Computed values

In experiments on C3H9ClSi (P21/m) at ambient pressure, the volume is 11.72 Å³/atom (157 K, diffraction).
Q: What does PET-OMat-S+D3(BJ) (machine-learned potential) give for C3H9ClSi [P2_1/m, No. 11] (at 1.5 GPa)?
A: The average volume per atom is 9.5 A^3/atom.

Q: What does DFT (PBEsol) give for TaMnPtRh [I-4m2, No. 119]?
A: The average volume per atom is 14.4 A^3/atom.

Q: What does PET-MAD-S 1.6 (machine-learned potential) give for Ge2MgSSe2 [P-3m1]?
A: The average volume per atom is 21.2 A^3/atom.

Q: What does r²SCAN+rVV10 give for FeCoPBr [Pmm2, No. 25]?
A: The average volume per atom is 17.2 A^3/atom.